Calculated properties

Mg3ZnSTe3 in R3m by DFT-PBEsol → C13 28.48 GPa, C33 68.84 GPa, C44 13.34 GPa, Poisson's ratio from the Hill-averaged bulk and shear moduli 0.346, longitudinal sound velocity vl (polycrystalline) 4.001 km/s, transverse elastic wave velocity in the polycrystal 1.940 km/s
NiPdNbTa in P4mm by DFT-r2SCAN → ρλ perpendicular to the c-axis 10.69 10⁻¹⁶ Ω m², out-of-plane (c-axis) ρλ product 18.00 10⁻¹⁶ Ω m²
BeAg2SnTe4 in I-42m by PET-OMat-S (machine-learned potential) (remark: without LO-TO splitting) → top zone-centre optical mode 433 cm^-1
Fr2K2OBr2 in I4/mmm by rSCAN → E_form -1.66 eV atom⁻¹
V4GaSi in P4/mmm by vdW-DF-cx → near-Fermi-level density of states (DOS, window half-width ≈ 0.2 eV) 0.782 states/eV per atom
Y2Mn2FeCoGe4 in C222 by DFT-PBEsol (remark: without LO-TO splitting) → top zone-centre optical mode 309 cm^-1
Ga4Pb in I4/m by DFT-r2SCAN → E_form 0.14 eV atom⁻¹
AlInCu2SeS3 in P1 by PET-OMAD-S+D3(BJ) (machine-learned potential) → GH 25.53 GPa, E_VRH 69.43 GPa, Poisson's ratio from the Hill-averaged bulk and shear moduli 0.360, longitudinal sound velocity vl (polycrystalline) 4.968 km/s, transverse elastic wave velocity in the polycrystal 2.325 km/s, Debye temperature from elastic constants 289.4 K
InCd2NaSe4 in I-42m by r2SCAN+D4 → atomic volume 29.3 Å^3/atom
Al2La6O in Fm-3m by HSE03 (remark: without LO-TO splitting) → top zone-centre optical mode 289 cm^-1
CuNiSb2 in P-3m1 by DFT (LDA) → atomic volume 17.4 Å^3/atom; vs experiment: volume = 18.26 Å³/atom (diffraction)
Hg3BeTe4 in I-42m by DFT-r2SCAN → theoretical density 7.336 g/cm3, average distance from each atom to its closest neighbor 2.610 angstrom, unit cell dimension a 6.345 angstrom, c lattice constant 12.61 angstrom, mean bond length between the Be site and its 4 nearest neighbours 2.469 angstrom
RbCsSeF6 in P3m1 by DFT (LDA) (remark: doubtful: it includes the strain energy of another functional's geometry) → E_form -2.47 eV atom⁻¹
Zn2Lu2AsSbO2 in P4mm by DFT-r2SCAN → electron effective mass m* 1.36 mₑ
Y2Si3 in Fdd2 by vdW-DF2 (remark: doubtful: it includes the strain energy of another functional's geometry) → E_form -0.35 eV atom⁻¹
Sc2AlN3 in I4/mmm, +1.5% uniaxial strain along [001] by GAM → strain energy 1.661 meV atom⁻¹, uniaxial stress σ (positive in tension) 3.480 GPa